Calculations on TaPdPt2 (Pmmn) with DFT (r2SCAN) yield an average volume per atom of 15.4 Å³/atom. With DFT (PBEsol), we obtain for MoTcRh2 (I-4m2) an average volume per atom of 14.0 Å³/atom. Calculations on NbTa₂ (Fmmm, No. 69) with DFT (r2SCAN) yield an average volume per atom of 18.0 Å³/atom. With DFT (r2SCAN), we obtain for Ho₄Ba₃O₉ (R32, No. 155) an average volume per atom of 16.8 Å³/atom. When Ho4Ba3O9 (R3) is measured, the volume is 16.86 Å³/atom (diffraction). With r2SCAN+rVV10, we obtain for LiGaSn2 (Imma) an average volume per atom of 24.5 Å³/atom. Calculations on spinel Al₂ZnSe₄ with hybrid DFT (HSE06) yield an average volume per atom of 21.2 Å³/atom. In experiments on Al2ZnSe4 (I-4), the volume is 23.58 Å³/atom (diffraction). With r2SCAN+rVV10, we obtain for Sc₂SbCl₂ (P3̄m1, No. 164) an average volume per atom of 24.2 Å³/atom. With DFT (r2SCAN), we obtain for Pb₂Na₂O₃ (C2/c, No. 15) an average volume per atom of 19.6 Å³/atom. Calculations on GaSbO₄ (Pmc2₁, No. 26) with hybrid DFT (HSE06) yield an average volume per atom of 11.7 Å³/atom. With r2SCAN+rVV10, we obtain for Mn₃SeS₂ (Immm, No. 71) an average volume per atom of 17.9 Å³/atom. Calculations on MoNa₄O₅ (I4, No. 79) with DFT (r2SCAN) yield an average volume per atom of 12.4 Å³/atom. In experiments on MoNa4O5 (P-1), the volume is 12.72 Å³/atom (diffraction). Calculations on Sn₃MgSbTe₃ (Pm3̄m, No. 221) with DFT (r2SCAN) yield an average volume per atom of 29.8 Å³/atom. Calculations on NaBF4 (P6222) with r2SCAN+rVV10 yield an average volume per atom of 13.3 Å³/atom. In experiments on NaBF4 (Cmcm), the volume is 12.11 Å³/atom (diffraction). With hybrid DFT (HSE06), we obtain for Hg2Si2O5 (P1) an average volume per atom of 18.9 Å³/atom. Calculations on GeAs (P6₃/mmc, No. 194) with r2SCAN+rVV10 yield an average volume per atom of 24.3 Å³/atom. Calculations on AlBiTeO₆ (Pna2₁, No. 33) with hybrid DFT (HSE06) yield an average volume per atom of 11.7 Å³/atom.